How well do first-principles methods describe orthorhombic langbeinite-type Tl2Cd2(SO4)3?

Volume
- expt.: 14.63 Å³/atom (85 K, diffraction)
- calculated, DFT-r2SCAN: 14.74 Å³/atom